First-principles data

Formula & Symmetry & System & observed & Theory & Remark & E_f [eV per atom] \\
\hline
EuLu2ZnO5 & I4/mcm & - & - & PBE+U & - & -3.27 \\
Ni₃Cu₃Sb₂ & No. 25 & - & - & PBEsol & - & -0.07 \\
Hf₂SiMoN₄ & No. 99 & - & - & PBE & - & -0.86 \\
GaAlTe₃ & No. 12 & - & - & PET-MAD-S 1.6 (machine-learned potential) & - & -0.39 \\
LiGeNO & No. 29 & - & - & PBEsol & - & -1.29 \\
WMoSe₄ & No. 187 & - & - & r²SCAN & doubtful: it includes the strain energy of another functional's geometry & -0.68 \\
TiV2Si2C5 & R3m & - & - & optB86b-vdW & doubtful: it includes the strain energy of another functional's geometry & -0.05 \\
Sr₂TiNbO₆ & No. 123 & - & - & PBE & doubtful: it includes the strain energy of another functional's geometry & -3.10 \\
Ir₁₅Al₄ & No. 123 & - & - & LAK & doubtful: it includes the strain energy of another functional's geometry & -0.21 \\
Ge₂ZrTiO₆ & No. 99 & - & - & WC & doubtful: it includes the strain energy of another functional's geometry & -2.27 \\
GdRhC₂ & No. 76 & - & - & PBE+U & - & -0.28 \\
Sr2BiTaO6 & P21/c & - & - & vdW-DF-C09 & - & -2.75 \\
Ga4PAs2Sb & Amm2 & - & - & PBEsol & doubtful: it includes the strain energy of another functional's geometry & -0.24 \\
GeTe & No. 216 & - & GeTe (R3m): formation enthalpy -49.6 kJ/mol (at 298 K) & r²SCAN & - & 0.28 \\
SiGeO₄ & No. 65 & - & - & PBE & - & -2.00 \\
NbMo₃N₄ & No. 187 & P-6m2 order with 12% unlike pairs & - & PBEsol & doubtful: it includes the strain energy of another functional's geometry & -0.79 \\